DFT (PBEsol) run on orthorhombic WV3C4 (Pmm2) (remark: doubtful) finished: λe-ph = 1.053, conduction-electron mean free path at 300 K = 1.471 nm
PET-OMat-S (machine-learned potential) run on In3Al4P6As (R3m) finished: elastic stiffness coefficient c44 = 33.22 GPa, Poisson's ratio νH in the Hill approximation = 0.271, empirically estimated Vickers hardness = 5.655 GPa, speed of sound (longitudinal, polycrystalline) = 5.752 km s⁻¹, S-wave velocity of the polycrystalline material = 3.226 km s⁻¹, Debye temperature (elastic) = 373.1 K
DFT (r2SCAN) run on tetragonal Nb5VAl2 (I4/mmm) finished: D_calc = 7.007 g cm⁻³, nearest-neighbor distance averaged over all atoms = 2.794 angstrom, unit-cell edge length a = 4.726 angstrom, c = 12.09 angstrom, mean bond length at the V site for 8-fold coordination = 2.787 angstrom, mean bond length at the Nb site for 8-fold coordination = 2.801 angstrom
DFT (r2SCAN) run on monoclinic Ge5C3 (Cm), under biaxial strain of +1% in the (001) plane finished: electronic density of states near the Fermi level (within about 0.2 eV) = 0.085 states/eV per atom, strain energy = 2.103 meV/atom, average of the two in-plane principal stresses (tension taken as positive) = 2.405 GPa
SevenNet-0 (machine-learned potential) run on CrB-type ScSi finished: mean atomic volume = 18.1 Å³ per atom
DFT (PBEsol) run on monoclinic WVSiGe3 (Cm) finished: mean atomic volume = 14.2 Å³ per atom
hybrid DFT (HSE06) run on rhombohedral Ga3AlBN5 (R3m) finished: electron effective mass = 0.28 mₑ
r²SCAN0 run on orthorhombic MgO2 (Cmcm) finished: computed direct gap Eg,dir = 6.259 eV [expt.: MgO2 (Pa-3): optical gap = 4.41 eV (nanostructure, UV-Vis absorption)]
r²SCAN-L run on InGaAsP (P-4m2), -1.5% uniaxial strain along [001] finished: mean atomic volume = 24.2 Å³ per atom
DFT (PBEsol) run on hexagonal Hf2N2Se (P6_3/mmc) finished: elastic stiffness coefficient c13 = 99.69 GPa, elastic stiffness coefficient c33 = 267.8 GPa, elastic stiffness coefficient c44 = 84.43 GPa, Poisson's ratio νH in the Hill approximation = 0.302, speed of sound (longitudinal, polycrystalline) = 5.090 km s⁻¹, S-wave velocity of the polycrystalline material = 2.711 km s⁻¹
DFT (r2SCAN) run on tetragonal ZrTa2W3 (P4/mmm), lattice parameters set to ZrTa2Nb3 values finished: nearest-neighbor distance averaged over all atoms = 2.862 angstrom, first-shell ⟨d⟩ at the W site = 3.063 angstrom
DFT (PBEsol) run on Ti4WRu3 (I4/mmm) finished: electronic density of states near the Fermi level (within about 0.2 eV) = 0.744 states/eV per atom, Hill shear modulus = 91.50 GPa, Hill-averaged Young's modulus = 241.6 GPa, elastic stiffness coefficient c11 = 346.3 GPa, elastic stiffness coefficient c12 = 185.5 GPa, elastic stiffness coefficient c13 = 140.9 GPa